CdIn2SiAs4 (I-42m) by HSE06 hybrid DFT → calculated band gap 0.98 eV
Ac2Cu3 (Cmcm) by r2SCAN meta-GGA (remark: the magnetic order is undecided) → magnetic moment 0.05 μB/atom
V4MoMn (P4/mmm) by r2SCAN meta-GGA → density 7.32 g/cm³, energy above competing phases 28 meV/atom, cohesive energy 4.69 eV/atom, states at Fermi level 0.91 per eV per atom
ZnInGaO4 (Imma) by r2SCAN meta-GGA → bulk modulus 171 GPa
ZrAgIn2 (P4/mmm) by r2SCAN meta-GGA → volume 20.8 Å³/atom
Re2N (P63/mmc) by DFT (PBEsol) → formation energy -0.11 eV/atom [experimental value: Re2N (phase not stated): formation enthalpy = 4.1 kJ/mol, or 0.014 eV/atom (298 K)]
Fe3Ga4 (C2/m) by r2SCAN meta-GGA → largest atomic moment 2.54 μB, magnetisation 0.00 T, size of the spin polarisation at Fermi level 0.00 %, lead of parallel spins over the best other order -9 meV per magnetic atom [experimental value: ordered moment = 1.38 μB (base-centered monoclinic, powder, for Fe, Moessbauer spectroscopy), net moment = 0.643 μB/atom (at a low temperature, from the saturation magnetisation, on a single crystal)]
Hf2ZrGe2 (P4/mbm), pair: Hf Zr by PET-MAD, in a cluster expansion on structures that the potential relaxed and DFT didn't → ordering energy by a learned potential's cluster expansion -23 meV per atom
ScTiSb(001) (P4/nmm) by r²SCAN+rVV10 → work function 2.85 eV
Ge3Si13(011) (P1) by r2SCAN meta-GGA (remark: may be polar) → surface energy 1.52 J/m2
Fe2Ni2Ga (R-3m) by r2SCAN meta-GGA → density 8.51 g/cm³, energy above competing phases 51 meV/atom, cohesive energy 4.46 eV/atom, states at Fermi level 0.84 per eV per atom
Mg4NiO4(OH)2 (P-3m1) by r²SCAN+U+rVV10 → formation energy -2.32 eV/atom